Computed values

1. monoclinic Ag1 B1 S2 (space group C2/c, #15): HSE06+D3 lowest zone-center optical phonon frequency (negative if imaginary) 46.26 cm^-1
2. monoclinic Pt1 S2 Se2 Zr1 (space group C2/m, #12): DFT (r2SCAN) computed minimum direct energy gap 0.693 eV
3. monoclinic C1 O1 Zr4 (space group P2/m, #10): BLYP electronic density of states near the Fermi level (within about 0.2 eV) 0.967 states/eV per atom
4. K2Na2HgAs2 (space group R-3m): PBEsol+SOC (remark: without LO-TO splitting) highest-frequency Γ mode without LO–TO splitting 240 cm^-1
5. tetragonal Ag1 Au3 In2 Y2 (space group P4̄m2, #115): PET-MAD-S 1.6 (machine-learned potential) mean atomic volume 21 Å3/atom
6. tetragonal Ag1 Cu6 Pt1 (space group P4/mmm, #123): MACE-MPA-0 (machine-learned potential) C44 77.62 GPa, Hill-averaged Poisson ratio 0.334, longitudinal sound velocity v_l (polycrystalline) 4.338 km/s, aggregate shear-wave velocity V_S 2.166 km/s, θ_D from the mean sound velocity 305.4 K
7. tetragonal As1 Cs2 Mg2 Sb1 (space group P4mm, #99): PET-MAD-S 1.6 (machine-learned potential) bulk modulus B 20 GPa
8. trigonal Cl6 Cs1 Mo1 Na1 (space group P312, #149): DFT (PBEsol) electronic density of states near the Fermi level (within about 0.2 eV) 0.815 states/eV per atom, spin polarisation of the electronic states near the Fermi level 100 %, isotropic shear modulus μ (Hill approximation) 3.12 GPa, isotropic Young's modulus in the Voigt–Reuss–Hill (VRH) scheme 8.60 GPa, C11 16.63 GPa, C12 11.60 GPa
9. orthorhombic Sb1 Y2 Zn1 (space group Amm2, #38): DFT (LDA) mean atomic volume 24 Å3/atom
10. tetragonal Ir2 Zn1 Zr1 (space group P4/mmm, #123): DFT (r2SCAN) electronic density of states near the Fermi level (within about 0.2 eV) 0.218 states/eV per atom, orientationally averaged unscreened plasma frequency 4.071 eV, bare in-plane plasma frequency ω_p,ab 3.819 eV, c-axis Drude plasma frequency 4.532 eV, directionally averaged resistivity–mean free path product 21.47 10⁻¹⁶ Ω m², ρ_0λ within the basal plane 24.48 10⁻¹⁶ Ω m²
11. tetragonal Ba1 Li2 S4 Si1 (space group I4̄2m, #121): DFT (PBEsol) computed minimum direct energy gap 2.512 eV
12. In2B3AsBi4 (space group R3m): hybrid DFT (HSE06) mean atomic volume 24 Å3/atom
13. monoclinic Au1 Bi1 O6 Sr2 (space group C2/m, #12), ε_biax = -0.8% in the (010) plane: hybrid DFT (HSE06) computed band gap 3.0 eV
14. orthorhombic N6 Sr1 (space group Fddd, #70): DFT (r2SCAN) cell parameter a 6.108 angstrom, b lattice parameter 11.57 angstrom, unit-cell parameter c 11.81 angstrom, density 2.732 g/cm^3, nearest-neighbor distance averaged over all atoms 1.386 angstrom [lab value: a = 6.12, b = 11.546, c = 11.826 Å (single crystal, single-crystal X-ray diffraction, on the paper's own axes), density 2.73 g/cm³]
15. rhombohedral Ba2 Cu1 Zn1 (space group R3m, #160): DFT (PBEsol) electronic density of states near the Fermi level (within about 0.2 eV) 0.830 states/eV per atom, avg. Fermi velocity v_F 3.946 10⁵ m/s
16. trigonal C1 Si3 (space group P3̄m1, #164): vdW-DF3-opt2 computed band gap 0.0 eV